Crystal & Symmetry & Case & Theory & Remark & Result & expt. \\
\hline
ordered Ga0.75Al0.25P0.5Sb0.5 & Cmm2 & +4.5% axial strain in the [001] direction & r2SCAN meta-GGA & - & wavenumber of the lowest-lying optical phonon at the Brillouin zone centre (negative if imaginary) 72.56 1/cm & - \\
LaSe2 & C2/m & - & RPA@r2SCAN & - & E_f -1.83 eV per atom & - \\
MoTi3N4 & P-6m2 & - & DFT (PBEsol) & - & theoretical E_gap 0.00 eV & - \\
SnIn2BeAs2P2 & C2 & under 1 GPa pressure & HSE06 hybrid DFT & - & length of lattice vector a 12.87 angstrom; lattice parameter b 5.702 angstrom; cell parameter along the c axis 5.698 angstrom; crystal density 5.030 g/cm³; avg. NN distance rNN 2.345 angstrom; distance from arsenic to the closest atom in its first coordination shell 2.292 angstrom & - \\
CdMg4S4Se & I-4m2 & - & DFT (PBEsol) & without LO-TO splitting & maximum zone-center phonon frequency (no LO-TO splitting) 391 1/cm & - \\
WZ InAs & - & +1.6% axial strain in the [0001] direction & DFT-LDA & - & wavenumber of the lowest-lying optical phonon at the Brillouin zone centre (negative if imaginary) 41.09 1/cm & - \\
Ni3PdGa8 & Pm-3m & - & MACE-MPA-0 (machine-learned potential) & - & volume 16.1 Å^3/atom & - \\
Al5Ni4Ti & P4/mmm & - & DFT (PBEsol) & - & volume 12.5 Å^3/atom & - \\
ordered Mg0.25Cd0.25Zn0.5S & I-42m & -0.75% axial strain in the [110] direction & HSE06 hybrid DFT & - & theoretical E_gap 3.21 eV & - \\
Pb2NiZnY & I-4m2 & - & mTASK & - & density of states within about 0.2 eV of the Fermi energy 0.246 states/eV per atom & - \\
Mg2Y & I4/mmm & - & DFT (PBEsol) & - & wavenumber of the lowest-lying optical phonon at the Brillouin zone centre (negative if imaginary) 155.8 1/cm; basal-plane ρe-ph at 300 K 20.02 μΩ-cm; ρc (phonon-limited, 300 K) 30.55 μΩ-cm; λ 0.412; electron mean free path λ (300 K) 5.563 nm & - \\
SnZnAu2S4 & I-42m & - & DFT (PBEsol) & without LO-TO splitting & maximum zone-center phonon frequency (no LO-TO splitting) 313 1/cm & - \\
BiTi2 & I4/mmm & - & r2SCAN meta-GGA & - & length of lattice vector a 4.148 angstrom; cell parameter along the c axis 14.27 angstrom; crystal density 8.247 g/cm³; avg. NN distance rNN 2.924 angstrom & - \\
KTlInTaSe4 & I222 & - & r2SCAN meta-GGA & - & crystal density 5.642 g/cm³; avg. NN distance rNN 2.721 angstrom; length of lattice vector a 7.846 angstrom; lattice parameter b 7.964 angstrom; cell parameter along the c axis 8.055 angstrom; average nearest-neighbor distance around Tl (CN = 4) 3.260 angstrom & - \\
GaAl3As4 & P-43m & -1.5% biaxial strain in the (001) plane & GFN1-xTB (tight binding) & - & E(ε) − E(0) 2.621 meV atom⁻¹; mean biaxial stress (tension positive) -1.291 GPa & - \\
Ta2LaGe2 & I4/mmm & - & MACE-MPA-0 (machine-learned potential) & - & incompressibility 140 GPa & - \\
Zn2InNi2Ca & P-3m1 & lattice parameters set to CaNi2AgZn2 values & r2SCAN meta-GGA & - & theoretical E_gap 0.00 eV & - \\
Al2InNiZn2Ti3 & Amm2 & - & DFT (PBEsol) & without LO-TO splitting & maximum zone-center phonon frequency (no LO-TO splitting) 317 1/cm & - \\
6H-SiC & P63mc & (10-10)-plane biaxial strain: -0.5% & PBEsol+D3(BJ) & - & volume 10.1 Å^3/atom & unstrained SiC (6-layer polytype, P63mc): volume 10.36 Å³/atom (diffraction) \\
In3Co2Nb3 & P-62m & - & r2SCAN meta-GGA & - & density of states within about 0.2 eV of the Fermi energy 0.382 states/eV per atom; spin polarization around the Fermi energy 2.75 %; largest single-site spin moment (m_max) 1.270 μB & - \\
Zr6CN5 & R32 & - & r2SCAN+rVV10 & - & volume 12.5 Å^3/atom & - \\
IrNi2MgB & P4/mmm & - & vdW-DF-C09 & - & density of states within about 0.2 eV of the Fermi energy 0.228 states/eV per atom & - \\
Ag3CuSr2Te4 & C222 & - & revTPSS & doubtful: it includes the strain energy of another functional's geometry & E_f -0.65 eV per atom & - \\
ordered Mg0.5Zn0.5S & R-3m & - & evGW0@PBEsol & - & theoretical direct band gap 3.857 eV & - \\
ordered Mg0.25Zn0.75Se & P-43m & - & DFT (PBEsol) & - & me* 0.11 m_e & - \\
AuSiAs & R3m & -1.5% uniaxial strain along [11-20] & DFT (PBEsol) & - & wavenumber of the lowest-lying optical phonon at the Brillouin zone centre (negative if imaginary) 76.39 1/cm & - \\
ordered RbNa0.5Li0.5S & P-4m2 & - & DFT (PBEsol) & - & crystal density 2.897 g/cm³; avg. NN distance rNN 2.918 angstrom; length of lattice vector a 4.544 angstrom; cell parameter along the c axis 7.358 angstrom; average Rb-site bond length (9 nearest neighbors) 3.400 angstrom & - \\
SnCdAg2Se4 & Pm & - & HISS & - & theoretical E_gap 0.44 eV & - \\
alpha-Li2O & - & +1.6% axial strain in the [110] direction & rigid-ion Morse (force field) & - & E(ε) − E(0) 0.971 meV atom⁻¹; uniaxial stress σ (positive in tension) 2.364 GPa & - \\
Au2SiSe3 & Cc & - & r2SCAN meta-GGA & - & wavenumber of the lowest-lying optical phonon at the Brillouin zone centre (negative if imaginary) 32.29 1/cm & - \\
AgNaF2 & P63/mmc & - & HSE06 hybrid DFT & - & E_f -1.96 eV per atom & - \\
ordered Sn1.5Ge1.5Pb & R3m & - & rev-vdW-DF2 & - & density of states within about 0.4 eV of the Fermi energy 0.178 states/eV per atom & - \\